DFT results

Formula & Space group & Case & Method & Remark & Result & measured \\
\hline
ZrMoS$_4$ & P$\bar{6}$m2, no. 187 & bromine replacing sulfur (Br$_{S}$) (next to 3 Zr), site fraction 1/16 & r²SCAN & doubtful & density of states within about 0.4 eV of the Fermi level 0.253 states/eV per atom & - \\
ordered Ba$_{0.25}$Sr$_{0.75}$ & Fm$\bar{3}$m, no. 225 & neutral native barium interstitial (Ba$_{i}$), 32 atoms per supercell & GGA-PBEsol & - & density of states within about 0.4 eV of the Fermi level 1.345 states/eV per atom & - \\
rock-salt barium monotelluride(1 1 0) surface & - & 5.0 Å thick film & HSE & - & ionization energy 4.97 eV & BaTe (cubic, Fm-3m): ionisation energy 4.8 eV (298 K, photoelectric threshold) \\
tin(IV) oxide & P6$_2$22, no. 180 & - & rigid-ion Morse (force field) & - & volume 24.0 Å³ per atom & SnO2 (P42/mnm): volume 11.92 Å³/atom (diffraction) \\